Simulation summary

rhombohedral NaO$_6$Pb$_3$ [R3, No. 146] was studied in vdW-DF-cx, where its E$_{form}$ equals -1.07 eV/atom.
rhombohedral AlTe [R3m, No. 160] was studied in HSE06 hybrid DFT, where its theoretical energy band gap equals 1.52 eV.
Within r2SCAN meta-GGA, a (110)-oriented surface of cubic CIn$_2$Th$_3$ [P4$_1$32, No. 213] is found to have a vacuum work function of 3.42 eV.
Within r2SCAN meta-GGA, monoclinic LuO$_6$SbSn [P2$_1$/c, No. 14] is found to have a r2SCAN Boltzmann-transport lattice thermal conductivity κ$_l$ along the best-conducting direction at room temperature of 7.87 W/m·K.
tetragonal Al$_2$SnTi$_5$ [I4/mmm, No. 139] was studied in r2SCAN meta-GGA (remark: the magnetic order is undecided), where its total magnetic moment per atom equals 0.00 μ_B/atom.
Within r2SCAN meta-GGA, a (21$\bar{3}$0)-oriented surface of D019 Fe$_3$Ge is found to have a vacuum work function of 4.35 eV.
Within an optimally tuned hybrid with spin-orbit coupling, orthorhombic Cd$_3$O$_7$Ti$_2$ [Cmc2$_1$, No. 36] is found to have a theoretical energy band gap of 3.79 eV.
GaP was studied in B3LYP (remark: without LO-TO splitting), where its top zone-centre optical mode equals 348 cm^-1. As measured, it has a highest zone-centre phonon of 367 cm⁻¹ (zinc blende, Raman spectroscopy).
Within the bands' velocities (r2SCAN, with PBEsol's spin-orbit correction), hexagonal CdHf$_2$N [P6$_3$/mmc, No. 194] is found to have a plasma frequency (r2SCAN, with any SOC correction) of 3.99 eV.
Within HSE06+D3, ilmenite-type CaO$_3$Sn is found to have a cell volume per atom of 13.0 Å^3/atom. Experimentally, it has a volume of 13.29 Å³/atom (diffraction).
triclinic F$_8$Fe$_3$Li$_2$ [P$\bar{1}$, No. 2] was studied in HSE06 with independent particles, at long wavelengths, where its static-limit birefringence Δn(0) at the HSE06 independent-particle level equals 0.010 and its n(0) (HSE06, IPA) equals 1.47.
Within r2SCAN meta-GGA, LiSr3RuO6 [R-3c] is found to have a total magnetic moment per atom of 0.00 μ_B/atom.
Within HSE06 hybrid DFT, orthorhombic CaO$_4$Tm$_2$ [Pnma, No. 62] (remark: 4f levels left out) is found to have a theoretical energy band gap of 5.44 eV.
Within r2SCAN, from the optical spectrum, Cu3Au-type Pt$_3$Sc is found to have a plasma frequency of the conduction electrons of 4.95 eV.
Within HSE06 hybrid DFT, defect chalcopyrite Hg$_2$Se$_4$Sn (temperature: 300) is found to have a HSE06 κ$_{ph}$(300 K) along the crystallographic c axis from the Peierls–Boltzmann equation of 1.15 W/m·K.
A (001)-oriented surface of orthorhombic La$_3$Si$_3$Zn [Imm2, No. 44] was studied in r2SCAN meta-GGA, where its specific surface energy equals 0.64 J m⁻².
Within r2SCAN meta-GGA, HgPb7 [Fm-3m] is found to have an ω$_p$,mid/ω$_p$,max (principal values) of 1, a flat-surface solar absorptance of 21 %, a visible light transmittance of a film 10 nm thick of 15 %, a plasmonic figure of merit −ε′/ε″ at 532 nm of 0.77, a spectral reflectance at 532 nm of 72 % and a polarization-dependent reflectance difference (532 nm) of 0 points.
Within HSE06 hybrid DFT, monoclinic NaO$_8$Ta$_3$ [P2$_1$/c, No. 14] (temperature: 300) is found to have a largest principal value of the lattice thermal conductivity tensor at room temperature (HSE06, phonon BTE) of 4.67 W/m·K, an average lattice thermal conductivity without isotope scattering at room temperature from the Boltzmann transport equation using HSE06 of 3.38 W/m·K, a fractional four-phonon scattering rate Γ$_4$/Γ$_{tot}$ of heat-carrying phonons at room temperature from the HSE06 Boltzmann transport equation (BTE) of 4.6 %, a Λ at κ$_{cum}$/κ$_L$ = 0.5 (HSE06 phonon BTE, 300 K) of 31.9 nm, a lattice thermal conductivity κ$_a$ at room temperature (Boltzmann transport, HSE06 hybrid functional) of 2.94 W/m·K and a κ$_{ph}$,b (300 K, HSE06 BTE) of 4.67 W/m·K.
cubic S$_3$SeZn$_4$ [P$\bar{4}$3m, No. 215] was studied in HSE06 hybrid DFT, where its theoretical smallest direct gap equals 3.08 eV.
orthorhombic CrPRu [Pnma, No. 62] was studied in HSE06 hybrid DFT, where its theoretical smallest direct gap equals 0.50 eV.
Within strained cells' levels (r2SCAN, without spin-orbit coupling), CsBiMo2O8 [P2/c] (temperature: 600, bands: hse06, carriers: electrons, doping: 19) is found to have a deformation potential constant E$_1$ for electrons of 0.5 eV.
Within the Boltzmann equation for a metal (on r2SCAN's electron-phonon coupling, with PBEsol's spin-orbit correction), orthorhombic Hf$_2$N$_3$Sc [Immm, No. 71] (spin-orbit: if heavy) is found to have a phonon-limited electrical resistivity at room temperature of 12.22 micro-ohm cm, a phonon-limited resistivity at room temperature along the most conductive direction (r2SCAN, with any spin-orbit correction) of 11.36 micro-ohm cm, a r2SCAN electrical resistivity anisotropy ratio (max/min, including any SOC correction) of 1.25, an electron mean free path λ at room temperature (r2SCAN, with any SOC correction) of 7.9 nm, a τ$_{Drude}$ (300 K, r2SCAN, SOC-corrected where applicable) of 7.4 fs and a ρ(300 K) for 8 nm × 8 nm wire (r2SCAN, SOC-corrected where applicable) of 19.3 micro-ohm cm.
Within HSE06 hybrid DFT, cubic Mg$_3$N$_2$ [Ia$\bar{3}$, No. 206] is found to have a theoretical energy band gap of 2.75 eV. Measurements on Mg3N2 (Ia-3) find a band gap of 2.8 eV.
The (10-11) surface of Re2C [P63/mmc] was studied in r2SCAN meta-GGA, where its vacuum work function equals 5.07 eV.
LiGe2Te3 [C2/m] was studied in r2SCAN+rVV10, where its G-modulus equals 14 GPa and its Young modulus equals 35 GPa.
orthorhombic HfPt$_4$Zn$_3$ [Pmma, No. 51] was studied in r2SCAN meta-GGA, where its G-modulus equals 67 GPa and its Young modulus equals 180 GPa.
Within PBEsol+DMFT at 600 K with no U on the anions, paramagnetic, at long wavelengths, GaMnGeO5 [Pnnm] is found to have a long-wavelength index of refraction from dynamical mean-field theory of 1.951.
Within r2SCAN meta-GGA, monoclinic Ba$_2$Cr$_2$O$_{13}$Ti$_4$ [C2/m, No. 12] is found to have a total magnetic moment per atom of 0.00 μ_B/atom.
hexagonal As$_2$CoZr$_6$ [P$\bar{6}$2m, No. 189] was studied in r2SCAN meta-GGA, where its cell volume per atom equals 19.4 Å^3/atom.
orthorhombic MoW [Cmmm, No. 65] was studied in r2SCAN, from the optical spectrum, where its plasma frequency of the conduction electrons equals 7.94 eV.
orthorhombic CuMg$_{14}$O$_{16}$Zn [Pmmm, No. 47] was studied in r2SCAN+U, where its E$_{form}$ equals -2.81 eV/atom.
HoSc4Mg5 [P4/mmm] was studied in r2SCAN meta-GGA, where its B$_0$ equals 51 GPa.